Computed values

crystal; symmetry; case; method; remark; result; lab value
HfO2; Pca21; Li in an interstitial position (Li_i); hybrid DFT (HSE06); further charges may be stable; "transition level above valence band (+1/0) 5.33 eV; transition level below conduction band (+1/0) 0.75 eV"; -
monoclinic ZrO2; P21/c; Ca on Zr's site next to Mg on Zr's site; DFT (r2SCAN); -; lowest energy found relative to the nearest pair (charge -4, 4.56 Å apart) -0.11 eV; -
GaF3; R-3c; small hole polaron; DFT (r2SCAN); -; "trapping energy 1.77 eV; level above valence band 4.12 eV; distortion energy 2.35 eV; hopping barrier 0.19 eV"; -
SrZnO2; Pnma; Li at the Sr position (Li_Sr); r2SCAN with HSE06 band edges; further charges may be stable; "transition level above valence band (+1/-1) 0.34 eV; transition level below conduction band (+1/-1) 3.51 eV"; -
VAs2; C2/m; neutral vanadium vacancy defect (Va_V), V-rich; DFT (r2SCAN); -; defect formation energy 3.68 eV; -
Sr2MnReO6 (0 0 1) surface; P21/c; terminated by a half-occupied layer of Sr2O2, with 2 O, MnRe, 2 O, Sr2O2 and 2 O beneath; DFT (r2SCAN); -; tensile surface stress averaged over directions 1.6 N/m; -
Al2CS; I-42d; F at the S position (F_S), in the growth that favours it most; r2SCAN with HSE06 band edges; -; formation energy with Fermi level in mid gap 0.96 eV; -
Pd2ZrIn; Fm-3m; (111) surface, ending in Pd over Zr; DFT (r2SCAN); -; work function 4.31 eV; -
Ca3Ga2Ge4O14 (2 0 -1) surface; C2; O-terminated, with Ca and O beneath, from the bulk band edges; DFT (r2SCAN); -; ionization potential 6.62 eV; -
Zr2Pt2GaBi; I-42d; Sb at the Bi position (Sb_Bi), in the growth that favours it most; r2SCAN with HSE06 band edges; -; formation energy with Fermi level at valence band top (charge 0) -0.03 eV; -
Ag2Ta4O11; R-3c; O vacancy, site 36f at 0.03 0.28 0.53; hybrid DFT (HSE06); further charges may be stable; "transition level above valence band (+2/0) 2.86 eV; transition level below conduction band (+2/0) 1.27 eV"; -
SrMg2Bi2; P-3m1; Mg migration by the interstitial mechanism, charge: 2, path: the easiest that leads in all three directions; r2SCAN+rVV10 on a learned potential's paths; -; migration barrier in all three directions 2.16 eV; -
Ti2IBrCl2; Pmn21; -; r2SCAN+U+rVV10; -; sizes of spin moments (with spin-orbit coupling, Ti) 1.55 μB; -
Ba3NiNb2O9; P-3m1; (10-11) surface, ending in half a plane of NiO2 over BaO, from the bulk band edges; hybrid DFT (HSE06); -; ionization potential 6.26 eV; -
W10O29 (1 0 -1) surface; P2/m; O-terminated, with O, O, O, WO2, O, W, O, WO, O, WO, O, W, O, WO2, O, O, O, O, O, O, WO2, O, O and W beneath; DFT (r2SCAN); -; work function 6.53 eV; -
ScIn(BO3)2 (10-17) surface; R-3; terminated by a half-occupied layer of InO2, with BO beneath; DFT (r2SCAN); -; "outer atoms move out from slab middle (In) -0.68 Å; outer atoms move out from slab middle (O) -0.06 Å"; -
Ca3AlN3; P21/c; N vacancy defect (Vac_N), site 4e at 0.34 0.07 0.68, in the growth that favours it most; r2SCAN with HSE06 band edges; -; formation energy with Fermi level at valence band top (charge -3) 14.14 eV; -
AgTaO(SeO3)2 (1 1 0) surface; Cmcm; O-terminated, with a half-occupied layer of Ag, Se and 3 O beneath; r2SCAN+rVV10; -; outer atoms move out from slab middle (O) 0.33 Å; -
CdZn3Te4; P-43m; (110) surface, ending in CdZnTe2 over Te, from the bulk band edges; r2SCAN+rVV10; -; electron affinity 3.81 eV; -
ZrPt; Pm-3m; (100) surface, ending in half a plane of Pt over Zr; DFT (r2SCAN); -; tensile surface stress averaged over directions 1.7 N/m; -
MgCdZn2Se4; I-42m; In at the Cd position (In_Cd); hybrid DFT (HSE06); further charges may be stable; "transition level above valence band (+1/0) 2.40 eV; transition level below conduction band (+1/0) 0.03 eV"; -
Rb2MoS4 (1 0 1) surface; Pnma; Rb-terminated, with 2 S, S, Mo, Rb, RbS2 and S beneath, from the bulk band edges; hybrid DFT (HSE06); -; ionization potential 5.48 eV; -
Lu2ZnO4 (3 1 1) surface; C2/m; terminated by ZnO (out of ZnO4), with 3 O (out of ZnO4) and 2 Lu beneath, from the bulk band edges; DFT (r2SCAN); -; ionization potential 6.00 eV; -
ZnGe(As1−xPx)2 (x = 0.625); I-42d; disordered solid solution; hybrid DFT (HSE06); -; gaps to the conduction edge at other points (near k = (0.14, 0, 1)) 1.73 eV; -
LaSe2; P21/c; Se vacancy, site 4e at 0.5 0.68 0.38, in the growth that favours it most; r2SCAN+rVV10 with HSE06 band edges; further charges may be stable; formation energy with Fermi level at valence band top (charge -2) 0.59 eV; -
TaWIr6 (10-10) surface; P-6m2; terminated by 2 Ir, with TaIr beneath and, on the other side, terminated by 2 Ir, with WIr beneath; DFT (r2SCAN); -; "mean surface energy 3.07 J/m²; mean tensile surface stress averaged over directions 3.3 N/m"; -
Zn5SeS4; I-4m2; interstitial H; hybrid DFT (HSE06); -; "transition level above valence band (+1/-1) 1.97 eV; transition level below conduction band (+1/-1) 1.08 eV"; -
TaNb4Se2S2 (2 0 -1) surface; C2/m; NbS-terminated, with Se beneath; DFT (r2SCAN); -; tensile surface stress averaged over directions -1.1 N/m; -
Ca2TiO4; Pnma; Li at the Ca position (Li_Ca), site 4a at 0 0 0; r2SCAN with HSE06 band edges; further charges may be stable; emission width at 300 K (electron capture at charge 0) 0.64 eV; -
Mn3B4; Immm; Ir as a dilute alloying solute; DFT (r2SCAN); it replaces Mn; "heat of solution at saturation 0.46 eV; change of volume 5.1 Å³ per solute atom; solute moment 0.3 μB"; -
RhSb; Pnma; -; DFT (r2SCAN); -; volume 18.6 Å³ per atom; volume = 18.23 Å³/atom (diffraction)
Ta14AuS2; R-3; (10-11) surface, ending in half a plane of Ta over Au; DFT (r2SCAN); -; work function 4.16 eV; -